{"compound": "SnSe", "space_group": "P63/mmc", "method": "rev-vdW-DF2", "near-Fermi-level density of states (DOS, window half-width ≈ 0.2 eV) [states/eV per atom]": 0.175, "Fermi-surface average of vF [10⁵ m/s]": 6.081, "structural energy difference relative to the Pnma form [meV/atom]": 64.49}
{"compound": "In2O", "space_group": "Pn-3m", "method": "PBE+D3(BJ)", "V/N [Å^3/atom]": 22}
{"compound": "WHfO4", "space_group": "P21/c", "method": "MACE-MPA-0 (machine-learned potential)", "V/N [Å^3/atom]": 13}
{"compound": "A7 Sb", "method": "PET-OMat-S (machine-learned potential)", "V/N [Å^3/atom]": 32, "measured": "volume = 29.96 Å³/atom (4 K, diffraction)"}
{"compound": "SnSrCO", "space_group": "P3m1", "method": "LDA", "remark": "doubtful: it includes the strain energy of another functional's geometry", "formation enthalpy [eV/atom]": -0.9}
{"compound": "Ta2O5", "space_group": "Cmmm", "system": "+0.75% biaxial strain in the (001) plane", "method": "r²SCAN", "calculated band gap [eV]": 2.7, "measured": "unstrained Ta2O5 (Amm2): band gap = 4.0 eV (powder, diffuse reflectance)"}
{"compound": "Hg2STe", "space_group": "R-3m", "method": "GGA-PBEsol", "V/N [Å^3/atom]": 24}
{"compound": "In5GaAs5Sb", "space_group": "P3m1", "method": "GGA-PBEsol", "second-order elastic constant C44 [GPa]": 20.99, "isotropic Poisson ratio (VRH)": 0.296, "hardness (Vickers, empirical estimate) [GPa]": 3.839, "longitudinal wave velocity of the polycrystalline aggregate [km s⁻¹]": 3.965, "aggregate shear-wave velocity VS [km s⁻¹]": 2.135, "θD^el [K]": 232.9}
{"compound": "NaK2Cl3", "space_group": "P-3m1", "system": "biaxial ε∥ = +1.5%, (0001) plane", "method": "GGA-PBEsol", "unit cell dimension a [Å]": 4.314, "unit cell dimension c [Å]": 10.37, "crystal density [g/cm^3]": 2.063, "nearest-neighbor distance averaged over all atoms [Å]": 3.001, "shortest K nearest-neighbour distance [Å]": 3.099, "largest K–ligand distance in the first coordination shell [Å]": 3.100}
{"compound": "In2CS", "space_group": "P3m1", "system": "+2% biaxial strain parallel to (0001), zero out-of-plane strain", "method": "GGA-PBEsol", "nearest-neighbor distance averaged over all atoms [Å]": 2.292, "shortest S nearest-neighbour distance [Å]": 2.571, "largest S–ligand distance in the first coordination shell [Å]": 2.779}
{"compound": "W3MoSi8", "space_group": "P2/m", "method": "MACE-MPA-0 (machine-learned potential)", "remark": "without LO-TO splitting", "highest phonon wavenumber at q = 0 (without LO–TO splitting) [cm⁻¹]": 399}
{"compound": "V9Co3Ge7", "space_group": "P-6", "method": "GGA-PBE", "V/N [Å^3/atom]": 14}
{"compound": "Mo2W3Ta", "space_group": "Amm2", "method": "LDA", "near-Fermi-level density of states (DOS, window half-width ≈ 0.2 eV) [states/eV per atom]": 0.456}
{"compound": "AlSc4N5", "space_group": "R-3m", "system": "+1% biaxial strain in the (0001) plane", "method": "PET-OMat-S (machine-learned potential)", "V/N [Å^3/atom]": 11}
{"compound": "CrMnO4", "space_group": "Cmmm", "system": "at 15 GPa", "method": "GGA-PBEsol", "V/N [Å^3/atom]": 9, "measured": "CrMnO4 (Cmcm) at ambient pressure: volume = 12.84 Å³/atom (298 K, diffraction)"}
{"compound": "SnRuSr2O6", "space_group": "I4/m", "system": "biaxial ε∥ = -0.5%, (100) plane", "method": "GGA-PBE", "remark": "not the ground state", "near-Fermi-level density of states (DOS, window half-width ≈ 0.2 eV) [states/eV per atom]": 0.413, "spin polarization P close to the Fermi level [%]": -99.75, "highest spin magnetic moment among all atomic sites [μB]": 1.411, "energy difference ΔE with respect to the unstrained lattice [meV/atom]": 0.566, "average of the two in-plane principal stresses (tension taken as positive) [GPa]": -1.303}